First-principles data

formula & symmetry & system & functional & volume per atom [A^3/atom] & experiment \\
\hline
AgBa$_{2}$Sb & No. 225 & +3% biaxial strain in the (001) plane & optB88-vdW & 38.7 & - \\
CN$_{2}$Sr$_{6}$Te & No. 123 & at 6 GPa & MACE-MPA-0 (machine-learned potential) & 23.5 & - \\
B2 CuTi & - & - & revPBE & 15.0 & CuTi (P4/mmm): volume = 14.08 Å³/atom (diffraction) \\
HfTi3C3N & R3m & - & GFN1-xTB (tight binding) & 10.1 & - \\
Co$_{5}$Re$_{3}$ & No. 25 & -2.4% biaxial strain in the (010) plane & PET-OMat-S (machine-learned potential) & 12.1 & - \\
AgCo$_{2}$Sn & No. 25 & - & DFT-PBEsol & 14.3 & - \\
LiInO$_{2}$ (lithium indate) & No. 141 & +2% uniaxial strain along [001] & DFT (LDA) & 10.7 & - \\
SSe$_{3}$Zr$_{2}$ & No. 8 & +1% biaxial strain in the (100) plane & PBE+D3(BJ) & 24.0 & - \\